Calculated properties

trigonal Si2CGe [P3m1], phosphorus dopant on a carbon site (P_C), substitution level 1/9 by DFT (PBEsol) → lattice constant a 3.489 Å, lattice constant c 5.945 Å, mean distance from the doped site to its 4 nearest neighbours 2.368 Å, change in volume per atom 3.819 %
monoclinic SiGe [P2_1], neutral germanium vacancy (V_Ge) (site 5 of 8), 32-atom cell, Ge-rich growth conditions by WC (remark: doubtful: it includes the strain energy of another functional's geometry) → formation energy 2.66 eV
triclinic GaIn3P4 [P1], neutral indium vacancy (V_In) (site 2 of 3), 32-atom supercell, referenced to the pure elements by MACE-MPA-0+D3(BJ) (machine-learned potential) → formation energy 2.57 eV
EuRh2As2 [I4/mmm], (100) surface, 4.0 Å film by SevenNet-l3i5 (machine-learned potential) → surface energy 0.80 J/m²
monoclinic Sb4Se3Te3 [Pm], 2D form, 1-layer slab by DFT-LDA → electron affinity 4.42 eV
monoclinic Mo3WSe4Te4 [Pm], arsenic dopant on a tellurium site (As_Te) (site 4 of 4), doped with 12.5% arsenic by rev-vdW-DF2 → lattice constant a 5.899 Å, lattice constant b 3.406 Å, lattice constant c 13.49 Å, mean distance from the doped site to its 3 nearest neighbours 2.573 Å, change in volume per atom -1.778 %
GaAl2As3 [Imm2], (100) surface, 10.2 Å film by DFT (r2SCAN) (remark: doubtful: it includes the strain energy of another functional's geometry) → surface energy 0.81 J/m²
tetragonal Ti4PbCaBa2O12 [I4mm] by RPBE (remark: doubtful) → hole mass (harmonic mean over directions) 1.658 m_e
monoclinic GaIn3Te2Se2 [Cm] by DFT-LDA → formation energy -0.35 eV per atom
rhombohedral Pt2Ti2GeSi [R3m], vanadium dopant on a titanium site (10-fold site), -0.8% biaxial strain in the (0001) plane (cubic {111}), 1 in 8 substituted by DFT (PBEsol) → computed widest gap near the Fermi level 0.530 eV, computed gap between filled and empty levels 0.000 eV
wurtzite AlP, (10-10)-oriented surface, 16.7 Å thick film by DFT (PBEsol) → ionization energy 5.70 eV
monoclinic MoNb3S8 [Cm], 2D form, 2-layer by PBE+D3(BJ) → cleavage energy 0.59 J/m²
Pb4SnTe5 [R-3m] by hybrid DFT (HSE06) → computed smallest direct gap 0.984 eV; vs expt.: Pb0.8Sn0.2Te (alloy, Fm-3m): band gap = 0.21 eV (300 K, p-type, electrolyte contact, near-surface region, capacitance-voltage extrapolation)
monoclinic Sc3B5As4P4 [Pm] by DFT (PBEsol) → volume 15.6 Å³ per atom
monoclinic Ni2CoFe3 [C2/m], (010)-oriented surface, 5.4 Å thick film by MEAM (force field) → surface energy 2.13 J/m²
graphite (C) [P63/mmc], sheet, 3 layers by MS2 → work function 4.07 eV; vs expt.: C (graphene, P63/mmc): work function = 4.34 eV (monolayer, film)